Fe2CoPt in Pmmm by EAM (force field) (remark: without LO-TO splitting) → highest-frequency Γ mode without LO–TO splitting 280 cm-1
tetragonal NaZnAs in P4/nmm, on the lattice of NaZnSb by PBEsol (remark: without LO-TO splitting) → highest-frequency Γ mode without LO–TO splitting 198 cm-1
WO3 in P4/nmm, +0.75% biaxial strain in the (001) plane by PET-OMat-S (machine-learned potential) (remark: doubtful; without LO-TO splitting) → highest-frequency Γ mode without LO–TO splitting 970 cm-1
B20 cobalt monogermanide, at 10 GPa by SevenNet-0 (machine-learned potential) (remark: without LO-TO splitting) → highest-frequency Γ mode without LO–TO splitting 285 cm-1
AlB2-type ScB2 in P6/mmm by optB86b-vdW (remark: without LO-TO splitting) → highest-frequency Γ mode without LO–TO splitting 747 cm-1
Li3Cd in Fm-3m by MACE-MPA-0 (machine-learned potential) (remark: without LO-TO splitting) → highest-frequency Γ mode without LO–TO splitting 331 cm-1
hexagonal cadmium telluride by PBEsol (remark: without LO-TO splitting) → highest-frequency Γ mode without LO–TO splitting 144 cm-1 [lab value: CdTe (F-43m): highest zone-centre phonon = 141 cm⁻¹ (Raman scattering)]
rhombohedral Pb2BiTaO6 in R-3 by SevenNet-0 (machine-learned potential) (remark: without LO-TO splitting) → highest-frequency Γ mode without LO–TO splitting 686 cm-1
rhombohedral Co4PtNi2Al in R-3m by PET-OMat-S (machine-learned potential) (remark: without LO-TO splitting) → highest-frequency Γ mode without LO–TO splitting 389 cm-1
YScGaN3 in Imm2 by PET-OMat-S (machine-learned potential) (remark: without LO-TO splitting) → highest-frequency Γ mode without LO–TO splitting 568 cm-1
orthorhombic Ge2ZrSiO6 in Amm2 by MACE-MPA-0 (machine-learned potential) (remark: without LO-TO splitting) → highest-frequency Γ mode without LO–TO splitting 847 cm-1
rocksalt tin monoselenide by MS2 (remark: without LO-TO splitting) → highest-frequency Γ mode without LO–TO splitting 69 cm-1